DFT results

When YbMgS₂ (R3̄m) is calculated with r2SCAN meta-GGA, the shear modulus is 48 GPa and the Young's modulus is 117 GPa.
When ScIr₂B₂ (Fddd) is calculated with r2SCAN meta-GGA, the shear modulus is 57 GPa and the Young's modulus is 157 GPa.
When CdRh2SnSe4 (P2/m) (no spin) is calculated with r2SCAN meta-GGA, the shear modulus is 28 GPa and the Young's modulus is 76 GPa.
We ran DFT (PBE) on VC (P6₃/mmc) and found that its shear modulus is 229 GPa and its Young's modulus is 550 GPa. In experiments on VC (Fm-3m), the shear modulus is 157 GPa (298 K). In experiments on VC (cubic, Fm-3m), the Young's modulus is 430 GPa.
We ran r2SCAN meta-GGA on VNiPt (Imm2) and found that its shear modulus is 104 GPa and its Young's modulus is 275 GPa.
When Ta₃Ni₄Be₂Si₂ (Immm) is calculated with DFT (PBE), the shear modulus is 113 GPa and the Young's modulus is 287 GPa.
When NaBiCu₂O₄ (P4/mmm) is calculated with r2SCAN+rVV10, the shear modulus is 54 GPa and the Young's modulus is 139 GPa.
When PaPtSi (I4₁md) is calculated with r2SCAN meta-GGA, the shear modulus is 52.3 GPa and the Young's modulus is 142 GPa.
We ran r2SCAN meta-GGA on LiMg₂AlGe₂ (P4̄m2) and found that its shear modulus is 49 GPa and its Young's modulus is 114 GPa.
We ran r2SCAN meta-GGA on NaIrPdZn₃ (P6̄m2) and found that its shear modulus is 41 GPa and its Young's modulus is 108 GPa.
We ran r2SCAN meta-GGA on NaLi₂F₃ (P3̄m1) and found that its shear modulus is 42.3 GPa and its Young's modulus is 105 GPa.
When BiMg₂AlO₆ (R3) is calculated with r2SCAN meta-GGA, the shear modulus is 99 GPa and the Young's modulus is 249 GPa.
When GdBO₃ (Pnma) is calculated with r2SCAN meta-GGA, the shear modulus is 56 GPa and the Young's modulus is 148 GPa.
When LuOsIrB₂ (Fdd2) is calculated with r2SCAN meta-GGA, the shear modulus is 48 GPa and the Young's modulus is 133 GPa.
When MgRuSi (Pnma) is calculated with r2SCAN meta-GGA, the shear modulus is 64 GPa and the Young's modulus is 167 GPa.
We ran DFT (PBE) on Pd₃Ga (I4/mmm) and found that its shear modulus is 28 GPa and its Young's modulus is 80 GPa.
When KMnO₄ (I4₁/a) is calculated with r2SCAN+rVV10, the shear modulus is 9 GPa and the Young's modulus is 24 GPa.
We ran r2SCAN meta-GGA on K₄Nb₃O₈(OH)₂ (Amm2) and found that its shear modulus is 71 GPa and its Young's modulus is 175 GPa.
We ran DFT (PBE) on hexagonal ReB₂ (P6₃/mmc) and found that its shear modulus is 273 GPa and its Young's modulus is 647 GPa. In the lab, it shows a shear modulus of 273 GPa (hexagonal ReB2 type, 295 K, resonant ultrasound spectroscopy) and a Young's modulus of 712 GPa (polycrystal, nanoindentation).
We ran r2SCAN meta-GGA on BaCdBiSb (I4/mmm) and found that its shear modulus is 24 GPa and its Young's modulus is 59 GPa.
We ran DFT (PBE) on ErIr₄B₄ (P2/c) and found that its shear modulus is 59 GPa and its Young's modulus is 164 GPa.
When MnBe3 (P4/mmm) is calculated with r2SCAN meta-GGA, the shear modulus is 120 GPa and the Young's modulus is 272 GPa.
When PbGeMo₂S₆ (Pc) is calculated with r2SCAN+rVV10, the shear modulus is 21 GPa and the Young's modulus is 53 GPa.
We ran r2SCAN meta-GGA on VIrB (P6̄2m) (no spin) and found that its shear modulus is 123 GPa and its Young's modulus is 326 GPa.
We ran r2SCAN+rVV10 on Sn₂ClF₇ (P4mm) and found that its shear modulus is 28 GPa and its Young's modulus is 67 GPa.
We ran DFT (PBE) on Ho₃Ru₇B₂ (R3̄m) and found that its shear modulus is 49 GPa and its Young's modulus is 136 GPa.
We ran r2SCAN meta-GGA on EuPb3 (Pm-3m) and found that its shear modulus is 23.3 GPa and its Young's modulus is 59 GPa.
When Ti2Ru4GaAs (P4/mmm) is calculated with r2SCAN meta-GGA, the shear modulus is 123 GPa and the Young's modulus is 316 GPa.
When SrAlGeF (P3m1) is calculated with r2SCAN meta-GGA, the shear modulus is 39 GPa and the Young's modulus is 96 GPa.
When B₇C₁₀N₃ (P4̄m2) is calculated with r2SCAN meta-GGA, the shear modulus is 360.8 GPa and the Young's modulus is 815 GPa.
When blossite (Cu₂V₂O₇) is calculated with r2SCAN meta-GGA, the shear modulus is 30 GPa and the Young's modulus is 81 GPa.
When Re₃Rh (P6₃/mmc) is calculated with r2SCAN meta-GGA, the shear modulus is 187 GPa and the Young's modulus is 478 GPa.